Task: estimate the GW (G₀W₀@HSE06) result for LaSCl [Pnma, orthorhombic].
Answer: calculated band gap 3.2 eV

Q: What does r2SCAN give for Cs<sub>2</sub>Rb<sub>2</sub>IBr<sub>3</sub> [Cm, monoclinic] (remark: doubtful)?
A: The orientationally averaged effective hole mass (harmonic average) is 2.061 m_e.

Task: estimate the HSE06 result for cuprite (Cu<sub>2</sub>O) (at 2 gigapascals).
Answer: average volume per atom 13 Å3/atom
In the lab, Cu2O (Pn-3m) at ambient pressure shows a volume of 12.97 Å³/atom (diffraction).

Task: estimate the MS-PBEl result for MgTi<sub>5</sub> [P-6m2, hexagonal] (at 5 gigapascals).
Answer: calculated band gap 0.0 eV

Task: estimate the HSE06 result for LaLuZrGa2 [I-4m2] (at 2 GPa).
Answer: calculated band gap 0.0 eV

Q: What does SevenNet-l3i5 (machine-learned potential) give for HfCu4Pt [F-43m]?
A: The formation energy is -0.4 eV/atom.

Task: estimate the rVV10 result for Sn<sub>2</sub>Cd<sub>2</sub>STe<sub>2</sub>Se [Pm, monoclinic].
Answer: min. optical phonon freq. at Γ (imag. as negative) 25.76 1/cm

Q: What does MACE-MPA-0 (machine-learned potential) give for BaCdO<sub>2</sub> [P3<sub>1</sub>21, trigonal] (remark: without LO-TO splitting)?
A: The ω<sub>max</sub>(Γ) is 497 1/cm.

Task: estimate the r2SCAN result for CsCl-type CoFe (biaxially strained by -2.4% in the (110) plane).
Answer: DOS within ~0.2 eV of E<sub>F</sub> 0.377 states/eV per atom, average band velocity magnitude at E<sub>F</sub> 6.182 10⁵ m/s, DOS spin polarization near E<sub>F</sub> -32.00 %, maximum spin magnetic moment on a single atom 3.062 μB, strain-induced change in total energy 18.75 meV atom⁻¹ and mean biaxial stress (tension positive) -11.71 GPa
In the lab, unstrained CoFe (CuZn type, Pm-3m) shows an ordered moment of 3 μB (for Fe, ordered state).

Task: estimate the HSE06 result for TiRuNiAl [F-43m] (on the lattice of HfRuNiAl) (remark: doubtful).
Answer: min. optical phonon freq. at Γ (imag. as negative) 181.4 1/cm

Task: estimate the HSE06 result for FeGe2 [I4/mcm] (remark: doubtful).
Answer: average volume per atom 15 Å3/atom

Task: estimate the HSE06 result for LiLuPdSn [F-43m, cubic].
Answer: crystallographic density D<sub>x</sub> 9.259 g/cm^3, mean NN distance 2.873 angstrom, lattice parameter along the a axis 6.634 angstrom and mean distance between the palladium site and the 8 closest atoms 2.873 angstrom